First-principles data

YSc4N5 in I4/mmm, tetragonal; PET-OMAD-S (machine-learned potential); G_Hill 152.4 GPa; Young's modulus E in the Hill approximation 361.2 GPa; elastic stiffness c11 397.1 GPa; elastic stiffness c12 89.77 GPa; elastic stiffness c13 85.19 GPa; elastic stiffness c33 404.9 GPa
Ga2Al5PAs6 in Cm, monoclinic; optB88-vdW; V/N 23.2 Å3/atom
SnGe4SeTe4 in R3m, (11-20) surface, 8.4 Å film; HSE06; electron affinity χ 3.89 eV
ordered BaSe0.75S1.25 in P1, triclinic, Sb(S) center (site 4 of 5), on 1 of 15 sublattice sites; PBE (remark: doubtful: it includes the strain energy of another functional's geometry); substitution energy 1.67 eV
tetragonal LaC2 in I4/mmm, (110) surface, 5.6 Å film; LDA (remark: doubtful: it includes the strain energy of another functional's geometry); γ_surf 0.78 J/m^2
zinc-blende gallium antimonide, (110) facet, 4.4 Å thick film; PBE; ionisation energy 4.82 eV; vs experiment: ionisation energy = 4.91 eV ((110) face)
Ba2SrPbF4Cl2I2 in Pm, monoclinic; PBEsol (remark: doubtful); hole conductivity effective mass (directional harmonic mean) 1.077 m_0
AlSb2BiTe5 in P3m1, neutral Te-on-Bi antisite, 36-atom cell; rev-vdW-DF2; DOS near EF (about ±0.4 eV) 0.386 states/eV per atom
NaLiNb2O6 in R3, rhombohedral; PBEsol (remark: doubtful: it includes the strain energy of another functional's geometry); ΔEf -2.59 eV per atom
NbSn2S6 in P-3m1, Cl substituting for S (site 1 of 3), 1 in 24; MACE-MPA-0 (machine-learned potential) (remark: doubtful: it includes the strain energy of another functional's geometry); substitution energy -0.24 eV
C40 niobium disilicide in P6222, hexagonal, (0001) facet, 6.6 Å thick film; LDA; DOS near EF (about ±0.2 eV) 0.902 states/eV per atom
CoNi2Cu2 in I4/mmm, tetragonal; PBEsol; cell length a 2.477 Å; c-axis length 17.49 Å; mass density 9.393 g/cc; mean nearest-neighbor separation 2.446 Å; closest atom–atom distance 2.426 Å
face-centered cubic silver; revTPSS; DOS near EF (about ±0.4 eV) 0.275 states/eV per atom; unscreened plasma energy averaged over polarisation directions 9.227 eV; directionally averaged resistivity–mean free path product 8.342 10⁻¹⁶ Ω m²; vs experiment: plasma energy = 9.01 eV
Sn2GeSiO8 in Cmm2, orthorhombic, (010) facet, 9.6 Å thick film; RPBE; γ_surf 0.76 J/m^2
Zr3TiSe8 in Pmm2, sheet, 1 layer; PBE+D3(BJ) (remark: doubtful); electron affinity χ 5.25 eV
LiO4Cl in Cmcm, orthorhombic; PBE; static dielectric constant 8.2
B1 scandium nitride, (001) facet, 13.6 Å thick film; PBEsol; work function Φ 3.64 eV
AgAl in P-6m2, (11-20) surface, 7.3 Å film; revPBE+D3(BJ) (remark: doubtful: it includes the strain energy of another functional's geometry); γ_surf 1.66 J/m^2
diamond-cubic Ge in Fd-3m, (110) surface, 8.0 Å film, hydrogen-capped; MACE-MPA-0 (machine-learned potential); excess energy per unit surface area vs. the bulk and free H2 molecules 0.342 J/m^2
α-quartz germanium dioxide, (0001) facet, 5.7 Å thick film; PET-OMAD-S (machine-learned potential); γ_surf 1.71 J/m^2
BiSb3STe5 in Cm, monoclinic, isolated sheet, layer count 2; LDA (remark: doubtful); electron affinity χ 4.40 eV
Nb2CP in P63/mmc, (11-20) surface, 8.2 Å film; LDA; work function Φ 4.42 eV
TlInP2S7 in C2, monoclinic, As(P) center, on 1 of 6 sublattice sites; HSE06@PBE; calculated maximum bandgap in the neighbourhood of the Fermi energy 2.838 eV; calculated HOMO-LUMO gap 2.838 eV
2H-WSSe, isolated sheet, 1-layer-thick film; HSE06; calculated band gap Eg 2.31 eV; vs experiment: WSSe (P3m1): optical gap = 1.9 eV (film, 1 layer, 0 K, photoluminescence)
AuCuSn2 in P-3m1, trigonal, (11-20) facet, 4.3 Å thick film; PBE; work function Φ 4.39 eV
Cd3SSeTe in Imm2, orthorhombic; GLLB-SC; calculated minimum direct band gap 1.183 eV
HfSSe in P2/m, monoclinic, isolated sheet, layer count 2; HSE06@PBE; calculated minimum direct band gap 1.444 eV
ordered Mg0.2Zn0.8O in C2/m, monoclinic, (100) facet, 4.3 Å thick film; r2SCAN; γ_surf 2.18 J/m^2
D022 TaGa3, Al(Ga) center (site 1 of 2), on 1 of 27 sublattice sites; PBEsol; cell length a 3.794 Å; c-axis length 8.648 Å; mean dopant–neighbour distance over the 12 closest atoms 2.809 Å; change in cell volume per atom -0.024 %
titanium dioxide in Fd-3m, cubic, F(O) center, 25% F doping; r2SCAN (remark: doubtful); cell spin magnetic moment 0.000 μB; max. atomic spin moment ms 0.000 μB
BN in F-43m, (110) surface, 7.6 Å film; non-SCC DFTB+LJ (tight binding); calculated band gap Eg 3.93 eV; vs experiment: bulk BN (zincblende, F-43m): band gap = 6.4 eV (300 K, indirect)
ordered Hg0.5Zn0.5Te in R3m, rhombohedral, (11-20) facet, 8.8 Å thick film; LDA; γ_surf 0.30 J/m^2